First-principles data

When ReIrCu₂N₆ [#148] (4 GPa) is calculated with PET-OMat-S (machine-learned potential), the atomic volume is 10.3 Å³/atom.

When ScVGe4 [F222] (+1% biaxial strain in the (010) plane) is calculated with PET-OMat-S (machine-learned potential), the atomic volume is 16.9 Å³/atom.

We ran PBEsol+U on silicon dioxide [#227] and found that its atomic volume is 17.1 Å³/atom. In the lab, SiO2 (Fd-3m) shows a volume of 15.04 Å³/atom (diffraction).

When MgCd₃Zn₂S₆ [#156] (biaxial ε_∥ = +1%, (0001) plane) is calculated with PET-OMat-S+D3(BJ) (machine-learned potential), the atomic volume is 23.0 Å³/atom.

When Cd₂HgS₂Se [#156] is calculated with GGA-PBE, the atomic volume is 27.6 Å³/atom.

We ran r²SCAN on AgHgAsS3 [Cc] (+0.8% biaxial strain in the (010) plane) and found that its atomic volume is 22.9 Å³/atom. Experimentally, unstrained AgHgAsS3 (Cc) has a volume of 21.86 Å³/atom (diffraction).

We ran PET-OMat-S (machine-learned potential) on NiS [P42/mmc] and found that its atomic volume is 15.8 Å³/atom. Measurements on NiS (R3m) find a volume of 13.96 Å³/atom (diffraction).

When In₈MoSSe₆ [#156] is calculated with r2SCAN+rVV10, the atomic volume is 27.9 Å³/atom.

When FeSi-type ruthenium monosilicide [#198] (biaxial ε_∥ = +1.5%, (001) plane) is calculated with GGA-PBEsol, the atomic volume is 13.1 Å³/atom.

When CdZn3O4 [P3m1] is calculated with r²SCAN, the atomic volume is 12.8 Å³/atom.

When TaNb2VC2 [Cm] (+1.2% uniaxial strain along [100]) is calculated with GGA-PBE, the atomic volume is 13.4 Å³/atom.

We ran r²SCAN on Na2SrSiS4 [P-421m] and found that its atomic volume is 27.6 Å³/atom.

When In₄Ga₄SSe₇ [#6] is calculated with CHGNet 0.3.0+D3(BJ) (machine-learned potential), the atomic volume is 25.7 Å³/atom.

When lutetium scandate [#160] (uniaxial strain ε = +3% along [0001]) is calculated with rev-vdW-DF2, the atomic volume is 13.4 Å³/atom.

When IrNiRuSi₆ [#44] is calculated with revPBE, the atomic volume is 15.0 Å³/atom.

We ran optB88-vdW on BaAgBi [#194] (1 GPa) and found that its atomic volume is 33.4 Å³/atom. In experiments on BaAgBi (P63/mmc) at ambient pressure, the volume is 32.39 Å³/atom (diffraction).